DFT results

Formula & Symmetry & Case & Functional & Remark & Calculated energy gap [eV] & measured \\
\hline
Li$_{2}$MgSiS$_{4}$ & #82 & - & B1WC & - & 4.47 & - \\
C$_{20}$H$_{10}$N$_{4}$O$_{2}$ & #2 & P = 2 GPa & HSE06+D3(BJ) & - & 1.75 & - \\
TaMoW2Co8 & P3m1 & - & PBEsol+DMFT & - & 0.00 & - \\
Mg$_{2}$HfTiN$_{4}$ & #1 & - & HSE06 hybrid DFT & doubtful: the cells may differ in a second way, such as a distortion that only some of them made, so their differences needn't come from the stated change & 1.90 & - \\
famatinite-type In$_{3}$GaAs$_{4}$ & #121 & - & CAM-B3LYP & - & 2.56 & In3GaAs4 (alloy, F-43m): band gap 0.57 eV (13 K, photoluminescence) \\
C2Cl4N3P & Cmcm & at 1 GPa & HSE06+D3 & - & 4.83 & - \\
Ru4IrCoSi2 & P-4m2 & - & BLYP & - & 0.00 & - \\
CS$_{2}$ & #136 & P = 2 GPa & evGW0@r²SCAN & - & 5.00 & - \\
Mn2CoAl3 & P4/mmm & -1.5% biaxial strain in the (001) plane & DFT (PBEsol) & - & 0.00 & - \\
Zn3SnSeTe3 & R3m & - & HSE06 hybrid DFT & - & 0.00 & - \\
La$_{3}$In$_{4}$Ge$_{2}$ & #12 & +1.5% biaxial strain parallel to (001) & r2SCAN meta-GGA & - & 0.00 & - \\
monoclinic ordered In$_{0.5}$Ga$_{0.5}$Al$_2$Bi$_2$P & Cm & - & mTASK & doubtful: the gap is so narrow that the bands may be crossed or inverted & 0.12 & - \\
sigma-Ni$_{2}$P$_{2}$O$_{7}$ & #14 & - & HSE06 hybrid DFT & not the ground state & 5.06 & - \\
Ge$_{3}$Bi$_{2}$Te$_{6}$ & #160 & P = 4 GPa & DFT-LDA & - & 0.00 & Ge3Bi2Te6 (R-3m) at ambient pressure: band gap 0.24 eV (0 K) \\
SrYMg$_{4}$Pt$_{2}$ & #38 & -1% axial strain in the [100] direction & HSE03 & - & 0.00 & - \\
AgAu$_{7}$CuSn$_{2}$ & #8 & -2.25% axial strain in the [100] direction & HSE06 hybrid DFT & - & 0.00 & - \\